{"compound": "GaSb-I", "system": "pressure: 1 GPa", "method": "PET-OMAD-S (machine-learned potential)", "remark": "without LO-TO splitting", "highest zone-center phonon frequency [cm⁻¹]": 220, "experiment": "GaSb (F-43m): highest zone-centre phonon 226 cm⁻¹ (by Raman scattering, on a bulk sample)"}
{"compound": "Ca2IrZn6", "space_group": "P-3m1, trigonal", "method": "SevenNet-l3i5 (machine-learned potential)", "formation energy [eV per atom]": -0.32}
{"compound": "ZnAlGaSe4", "space_group": "I-4, tetragonal", "method": "PET-OMAD-S (machine-learned potential)", "elastic constant C44 [GPa]": 35.97, "highest zone-centre vibration of the computed cell [cm⁻¹]": 365.3, "energy of mixing from ZnAl2Se4 and ZnGa2Se4 in the I-4 structure [meV/atom]": 2.032, "Poisson's ratio (Hill average)": 0.238, "longitudinal speed of sound in a polycrystal [km/s]": 3.960, "transverse speed of sound in a polycrystal [km/s]": 2.322}
{"compound": "Hf3Zn2In", "space_group": "P4/mmm, tetragonal", "method": "rSCAN", "remark": "doubtful: it includes the strain energy of another functional's geometry", "formation energy [eV per atom]": -0.21}
{"compound": "Ta2GaC MAX phase", "space_group": "P63/mmc", "method": "MACE-MPA-0 (machine-learned potential)", "remark": "without LO-TO splitting", "highest zone-center phonon frequency [cm⁻¹]": 550}
{"compound": "Sc3NiZn2", "space_group": "P4/mmm", "method": "r2SCAN+rVV10", "formation energy [eV per atom]": -0.44}
{"compound": "CsLaS2O8", "space_group": "P-3m1", "method": "SevenNet-0 (machine-learned potential)", "remark": "without LO-TO splitting", "highest zone-center phonon frequency [cm⁻¹]": 1190}
{"compound": "Mn2OSe", "space_group": "Fdd2, orthorhombic", "method": "r2SCAN", "lattice constant a [Å]": 7.202, "lattice constant b [Å]": 7.316, "lattice constant c [Å]": 10.62, "density [g/cm³]": 4.863, "mean distance to the nearest neighbour [Å]": 2.147}
{"compound": "KMgSb", "space_group": "P4/nmm, tetragonal", "method": "PBEsol", "formation energy [eV per atom]": -0.59}
{"compound": "ScLaPt2Al2", "space_group": "P-3m1, trigonal", "method": "PBEsol", "density of states within about 0.2 eV of the Fermi level [states/eV per atom]": 0.686}
{"compound": "AlPt2In", "space_group": "Cmcm, orthorhombic", "method": "r2SCAN", "volume [Å³ per atom]": 17.5}
{"compound": "Ca2HfZrSb2P2", "space_group": "P2/m, monoclinic", "method": "r2SCAN", "mean distance from Sb to its 6 nearest neighbours [Å]": 2.920, "mean distance from P to its 6 nearest neighbours [Å]": 2.928}